We ran r2SCANh on PdPr2O4 (No. 64) (remark: 4f levels left out) and found that its calculated least direct gap is 1.13 eV.
When the (2 1 1) face of AlCo4Fe3 (No. 229) is calculated with r2SCAN meta-GGA, the surface energy is 2.90 J/m².
When BiCd2O6As (No. 36) is calculated with r2SCAN meta-GGA, the energy of formation is -1.41 eV per atom.
We ran r2SCANh on Hf8Sn7O32C (No. 69) and found that its volume is 12.0 Å³ per atom.
Measurements on AgMgSb (I-4c2) find a band gap of 0.16 eV (estimate from experiment). When AgMgSb (No. 120) is calculated with HSE06 hybrid DFT, the calculated band gap is 0.30 eV.
We ran r2SCAN meta-GGA on the (1 0 0) face of IrSr2O4 (No. 139) and found that its surface energy is 1.04 J/m².
When PbMg8Cd23Se32 (P-42m) is calculated with HSEsol, the calculated band gap is 1.26 eV.
We ran the study of a defect (r2SCAN, against HSE06's band edges) on Co on Al's site in GaAlAsP (R3m) and found that its defect's formation energy in mid-gap, under the growth that favours it is 1.32 eV.
We ran r2SCAN+rVV10 on PtCd3Hg8Te8S4 (No. 8) (NM calculation) and found that its density is 7.55 g/cm³, its cohesive energy is 2.24 eV/atom and its states at Fermi level is 0.083 per eV per atom.
When MoZrO4 (No. 13) is calculated with r2SCAN+U, the shear modulus is 73 GPa and the Young's modulus is 197 GPa.
When ZnTeO4 (No. 13) is calculated with r2SCAN meta-GGA, the shear modulus is 67 GPa and the Young's modulus is 175 GPa.
We ran r2SCAN+rVV10 on Ga2SrTe2Se2 (No. 66) and found that its shear modulus is 15 GPa and its Young's modulus is 40 GPa.
We ran RPBE on the (1 0 0) face of Au7La3Ge4 (No. 12) and found that its adsorption energy of N by RPBE is -0.77 eV.
When Al2VO5 (Cmcm) (double counting: following, kelvin: 600) is calculated with r2SCAN+DMFT at 600 K, paramagnetic, the paramagnet's largest lasting local moment along one axis by DMFT is 0.98 μB.
We ran r2SCAN+rVV10 on ZrSc2N3 (No. 71) and found that its density is 5.37 g/cm³, its energy above competing phases is -1 meV/atom, its cohesive energy is 7.02 eV/atom and its states at Fermi level is 0.19 per eV per atom.
We ran G0W0 with spin-orbit coupling on Zn5TeSe4 (R3m) and found that its calculated band gap is 1.51 eV.